{"compound": "trigonal Co5Pd", "space_group": "P-3m1, no. 164", "method": "GGA-PBEsol", "net spin moment [μB per atom]": 1.4}
{"compound": "tetragonal Pt6InAl", "space_group": "P4/mmm, no. 123", "method": "r²SCAN+SOC", "E_f [eV/atom]": -0.5}
{"compound": "SnAg2SbBi2", "space_group": "Cm", "method": "GGA-PBEsol", "average first-shell bond length around the Ag site [Å]": 2.959}
{"compound": "orthorhombic TeO2", "space_group": "Aea2, no. 41", "experiment": "TeO2 (P41212): volume = 14.66 Å³/atom (diffraction)", "method": "rev-vdW-DF2", "atomic volume [Å^3/atom]": 14}
{"compound": "hexagonal La3AuGa5", "space_group": "P-62m, no. 189", "method": "MVS", "electronic density of states near the Fermi level (within about 0.2 eV) [states/eV per atom]": 0.442}
{"compound": "trigonal SnSi5CGe5", "space_group": "P3m1, no. 156", "method": "r²SCAN", "E_f [eV/atom]": 0.3}
{"compound": "monoclinic Ta2Ni7", "space_group": "C2/m, no. 12", "method": "SevenNet-l3i5 (machine-learned potential)", "B0 [GPa]": 222}
{"compound": "Sn6S2OTe3", "space_group": "C2/m", "method": "r²SCAN", "E_f [eV/atom]": -0.3}
{"compound": "monoclinic In3AlAs4", "space_group": "Cm, no. 8", "method": "PET-OMat-S+D3(BJ) (machine-learned potential)", "atomic volume [Å^3/atom]": 27}
{"compound": "tetragonal Os4Pt5", "space_group": "I4/mmm, no. 139", "method": "r²SCAN+rVV10", "E_f [eV/atom]": 0.1}
{"compound": "double perovskite Sc2MnNiO6", "method": "PBEsol+DMFT", "calculated band gap Eg [eV]": 2.6}
{"compound": "hexagonal VPtGa", "space_group": "P6_3/mmc, no. 194", "method": "r²SCAN", "remark": "not the ground state; doubtful", "E_f [eV/atom]": -0.5}